crystal  symmetry  system  experiment  method  remark  volume [Å³ per atom]
In2Ga3P5  Imm2  -1.6% biaxial strain in the (100) plane  -  r2SCAN+D4  -  21.6
Ni6CoSi7  P4/mmm  -  -  MACE-MPA-0 (machine-learned potential)  -  11.0
CrCdO6I  P-31c  -  -  DFT (PBEsol)  -  12.1
Ba2Pd2Ag  C2/c  -  -  HSE12  -  27.4
Be2SnPbAs4  I-4  at 2 GPa  -  r2SCAN meta-GGA  -  22.2
TiMoPd4  C2/m  -  -  r2SCAN meta-GGA  -  14.9
ScHf3C2Te2  P-6m2  -  -  PET-MAD-S 1.6 (machine-learned potential)  -  17.6
β-chromium heminitride  -  -1.6% uniaxial strain along [0001]  unstrained Cr2N (P-31m): volume = 9.97 Å³/atom (diffraction)  DFT (PBEsol)  -  9.3
Mg2LaAs2  P-3m1  +3% biaxial strain in the (0001) plane  -  PET-MAD-S 1.6 (machine-learned potential)  -  25.1
TlInB2O6  R-3  -  -  DFT-LDA  -  10.8
C6H14O5  C2  at 6 GPa  C6H14O5 (C2) at ambient pressure: volume = 7.92 Å³/atom (296 K, diffraction)  PET-OMat-S+D3(BJ) (machine-learned potential)  -  6.3
LiH3O2  C2/m  +1.5% biaxial strain in the (001) plane  unstrained LiH3O2 (C2/m): volume = 7.59 Å³/atom (diffraction)  rev-vdW-DF2  -  7.6
Ni2SnSb  P-6m2  -  -  OFR2  -  16.8
Ge7SiC8  R3m  at 1.5 GPa  -  rev-vdW-DF2  -  12.3
HfV2In  P4/mmm  -  -  SCAN  not the ground state; doubtful  16.9
2H-ScCuO2  P6_3/mmc  +0.75% uniaxial strain along [0001]  unstrained ScCuO2 (P63/mmc): volume = 12.78 Å³/atom (200 K, diffraction)  MACE-MPA-0 (machine-learned potential)  -  13.1
ScNi2  Fd-3m  -2% uniaxial strain along [001]  unstrained ScNi2 (Fd-3m): volume = 13.84 Å³/atom (diffraction)  r2SCAN meta-GGA  -  13.3
NaCl-type cadmium(II) telluride  -  -0.75% biaxial strain in the (111) plane  unstrained CdTe (F-43m): volume = 34.01 Å³/atom (diffraction)  r2SCAN meta-GGA  -  28.0
CaNi2GeSi  P4/nmm  -  -  r2SCAN+rVV10  -  15.4
Nb3VO10  P1  -1.6% biaxial strain in the (001) plane  -  DFT (PBEsol)  -  11.2
Ba6Bi3N2  I4/mmm  +1% uniaxial strain along [110]  -  HISS  doubtful: it relaxed to a cell whose proportions differ from the given one's by over 8%  37.6
Heusler VFe2Al  -  -0.5% biaxial strain in the (001) plane  -  SCAN  -  11.1
Mg2GePbP4  I-4  -  -  SevenNet-0 (machine-learned potential)  -  25.2
Au2SnSb2  R-3m  +1.5% biaxial strain in the (0001) plane  -  DFT (PBEsol)  -  23.6